According to DFT-r2SCAN, ordered Sn$_3$PbS$_{0.5}$Se$_{2.5}$Te [Pm, no. 6] has a density of 6.334 g/cm^3, a mean NN distance of 2.759 Å, a lattice parameter a of 9.325 Å, a b of 4.248 Å, a cell length c of 12.83 Å and a conventional unit-cell parameter β of 111.1 deg.
According to DFT-PBE, KBiHf2O6 [Pmm2] has a computed band-gap energy of 3.2 eV.
According to DFT-r2SCAN, ordered Nb$_{0.5}$Ta$_{0.5}$SSe [P3m1, no. 156] ((0001) in-plane biaxial strain of -3%) has an average DOS within approximately ±0.2 eV of the Fermi level of 0.791 states/eV per atom.
According to DFT-PBEsol, Ba$_2$ScNbO$_6$ [Pmm2, no. 25] has an E$_f$ of -3.2 eV atom⁻¹.
At the DFT-PBEsol level, ScTaO$_4$ [Pc, no. 7] ((010) in-plane biaxial strain of -2%) shows an energy difference ΔE with respect to the unstrained lattice of 7.219 meV atom⁻¹ and an average in-plane stress (tensile positive) of -5.365 GPa.
According to DFT-r2SCAN, K$_2$ZrWO$_6$ [P4/mmm, no. 123] has a lattice parameter a of 4.034 Å, a cell length c of 8.187 Å, a density of 5.600 g/cm^3, a mean NN distance of 2.132 Å, a shortest bond length from O to its first coordination sphere of 1.862 Å and a longest O bond length in the first coordination shell of 2.017 Å.
At the PET-OMat-S (machine-learned potential) level, HfTa$_3$C$_4$ [Pm-3m, no. 221] shows a bulk modulus B$_0$ of 290 GPa.
At the DFT-PBE level, V$_3$Pd$_{12}$Ga [P-6m2, no. 187] shows a net magnetization of 0.1 μ_B/atom.
According to DFT-PBEsol, In$_3$NSb$_2$ [P3m1, no. 156] has an average DOS within approximately ±0.2 eV of the Fermi level of 0.278 states/eV per atom.
At the DFT-PBE level, CsBa2AsCl2 [P-6m2] (+2.25% uniaxial strain along [11-20]) (remark: doubtful) shows a relative permittivity ε$_r$ (electronic contribution, averaged over directions) of 4.701.
According to PET-OMAD-S (machine-learned potential), ordered Cu$_3$Ta$_{0.5}$Nb$_{0.5}$S$_4$ [P-42m, no. 111] has a Voigt–Reuss–Hill shear modulus of 25.01 GPa, a Hill-averaged Young's modulus of 62.70 GPa, an elastic stiffness coefficient c$_{11}$ of 94.97 GPa, an elastic stiffness coefficient c$_{12}$ of 16.15 GPa, an elastic stiffness coefficient c$_{13}$ of 16.13 GPa and an elastic stiffness coefficient c$_{33}$ of 94.87 GPa.
According to DFT-HSE06, CuTaS$_3$ [Pnma, no. 62] ((001) in-plane biaxial strain of +0.5%) has a computed minimum direct band gap of 1.116 eV. Experiment gives CuTaS3 (Pnma) an optical gap of 1.0 eV (roughly, at an unstated temperature, by diffuse reflectance, on a powder).
According to PBE+D3(BJ), VZr2S2Se4 [C2/m] has an E$_f$ of -1.2 eV atom⁻¹.
According to DFT-PBEsol, Hf2ZrSi3N8 [P1] has a reciprocal of the direction-averaged inverse hole effective mass of 1.536 m_e.
According to DFT-PBEsol, Mo3ReS8 [Imm2] (+0.5% biaxial strain in the (010) plane) has an average DOS within approximately ±0.4 eV of the Fermi level of 0.245 states/eV per atom.
According to revPBE, CoNiSi$_2$ [P2$_1$, no. 4] (-3% uniaxial strain parallel to [100]) has a computed band-gap energy of 0.0 eV.